Calculations on Ba3 O9 Pb1 Zr2 in P-3m1 (-0.75% biaxial strain in the (0001) plane) with DFT-r2SCAN yield a lattice constant a of 5.935 Å, a lattice constant c of 7.368 Å, a density of 6.986 g/cm³, a mean distance to the nearest neighbour of 2.265 Å, a shortest distance from O to its first shell of neighbours of 2.081 Å and a longest distance from O to its first shell of neighbours of 2.149 Å.

Measurements on Pt3 V1 (Pm-3m) find a = 3.87 Å (diffraction). With DFT-r2SCAN, we obtain for Pt3 V1 in Pm-3m a lattice constant a of 3.898 Å, a density of 17.84 g/cm³, a mean distance to the nearest neighbour of 2.756 Å, a shortest distance from Pt to its first shell of neighbours of 2.756 Å and a longest distance from Pt to its first shell of neighbours of 2.756 Å.

Calculations on Mo3 Nb1 in Immm (at 8 GPa) with DFT-r2SCAN yield a lattice constant a of 3.151 Å, a lattice constant b of 4.457 Å, a lattice constant c of 8.926 Å, a density of 10.09 g/cm³, a mean distance to the nearest neighbour of 2.715 Å and a mean distance from the Mo site to its 8 nearest neighbours of 2.727 Å.

In experiments on unstrained BiVO4 (dreyerite, I41/amd), the density is 6.25 g/cm³ (X-ray). In experiments on unstrained BiVO4 (zircon, I41/amd), a = 7.3, c = 6.457 Å. With DFT-r2SCAN, we obtain for tetragonal zircon BiVO4 in I41/amd (+3% uniaxial strain along [001]) a lattice constant a of 7.234 Å, a lattice constant c of 6.647 Å, a density of 6.184 g/cm³, a mean distance to the nearest neighbour of 1.829 Å, a shortest distance from Bi to its first shell of neighbours of 2.365 Å and a longest distance from Bi to its first shell of neighbours of 2.577 Å.

Calculations on Ag1 Au2 Zn1 in P4/mmm (at 8 GPa) with DFT-r2SCAN yield a lattice constant a of 2.921 Å, a lattice constant c of 7.334 Å, a density of 15.05 g/cm³, a mean distance to the nearest neighbour of 2.714 Å, a shortest distance from Au to its first shell of neighbours of 2.663 Å and a longest distance from Au to its first shell of neighbours of 2.921 Å.

With DFT-r2SCAN, we obtain for Mg6 N1 Si2 in Fm-3m a lattice constant a of 8.445 Å, a density of 2.383 g/cm³ and a mean distance to the nearest neighbour of 2.283 Å.

With DFT-r2SCAN, we obtain for C2 Sc3 in P-3m1 (at 5 GPa) a lattice constant a of 3.323 Å, a lattice constant c of 8.156 Å, a density of 3.383 g/cm³, a mean distance to the nearest neighbour of 2.221 Å, a shortest distance from Sc to its first shell of neighbours of 2.177 Å and a longest distance from Sc to its first shell of neighbours of 2.396 Å.

Calculations on Hf1 Pd1 Zn2 in F-43m with DFT-r2SCAN yield a lattice constant a of 6.321 Å, a density of 10.93 g/cm³ and a mean distance to the nearest neighbour of 2.737 Å.

Calculations on Cs2Na2SeTe in P4mm with DFT-r2SCAN yield a lattice constant a of 5.156 Å, a lattice constant c of 8.376 Å, a density of 3.865 g/cm³ and a mean distance to the nearest neighbour of 3.270 Å.

In the lab, GaTaO4 (P2/c) shows a = 4.594, b = 5.572, c = 4.968 Å (powder XRD, on the paper's own axes). Calculations on wolframite-type GaTaO4 in P2/c (-1.2% biaxial strain in the (001) plane) with DFT-HSE06 yield a lattice constant a of 4.541 Å, a lattice constant b of 5.505 Å, a lattice constant c of 5.012 Å, a density of 8.341 g/cm³, a mean distance to the nearest neighbour of 1.917 Å and a shortest distance from Ta to its first shell of neighbours of 1.891 Å.

Calculations on Cd1 Li1 O2 Rb1 in C2/m with DFT-r2SCAN yield a lattice constant a of 11.49 Å, a lattice constant b of 3.614 Å, a lattice constant c of 7.963 Å, a density of 4.846 g/cm³, a mean distance to the nearest neighbour of 2.208 Å and a β of the conventional cell of 100.9 °.

Calculations on RbLi2InBr5Cl in P1 with DFT-r2SCAN yield a lattice constant a of 6.748 Å, a lattice constant b of 6.760 Å, a lattice constant c of 8.871 Å, a density of 3.353 g/cm³, a mean distance to the nearest neighbour of 2.693 Å and a shortest distance from Rb to its first shell of neighbours of 3.272 Å.